Simulation summary

[PBE] stannic sulfide (SnS₂) in Fd3̄m, (001) face, 10.4 Å thin film: electron affinity (EA) = 4.89 eV; vs experiment: SnS2 (2H polytype, hexagonal layered, P-3m1): electron affinity = 4.16 eV (single crystal, (001) face, 300 K, IPES and XPS secondary electron cut-off)
[PBE+D3(BJ)] 2H-WSSe, two-dimensional crystal, N = 3 layers (remark: doubtful): electron affinity (EA) = 3.30 eV
[PBE0@PBE] GaAl₂P₂As(112̄0) slab in P3m1, 7.9 Å thin film: electron affinity (EA) = 3.65 eV
[HSE06@PBE] alpha-quartz silicon(IV) oxide(0001) slab, 7.3 Å thin film: electron affinity (EA) = 4.34 eV; vs experiment: SiO2 (amorphous): electron affinity = 0.9 eV (298 K)
[PBE] TaVO5 in P21/m, (010) surface, 9.4 Å film: electron affinity (EA) = 5.20 eV
[HSE06@PBE] GeSiO₄(001) slab in P2₁, 21.4 Å thin film: electron affinity (EA) = 4.88 eV
[PBE] GaAlAs2, (11-20) film, about 10 Å thick ({110} on the underlying cubic axes), with P for the outermost As: electron affinity (EA) = 4.42 eV
[r2SCAN] Sn₃Ge₅S₃Se₅ in Pm, two-dimensional crystal, layer number N = 1 (remark: doubtful): electron affinity (EA) = 3.82 eV
[HSE06] GaIn₃Te₂SeS, two-dimensional crystal: electron affinity (EA) = 4.14 eV
[PBEsol] NaMoO2 in R-3m, (11-20) surface, 5.6 Å film: electron affinity (EA) = 2.01 eV
[HSE06] Mo₃Se₄S₂, two-dimensional crystal: electron affinity (EA) = 3.91 eV
[PBE+D3(BJ)] CuPt-ordered In₂PAs(112̄0) slab in R3m, 6.3 Å thin film: electron affinity (EA) = 4.45 eV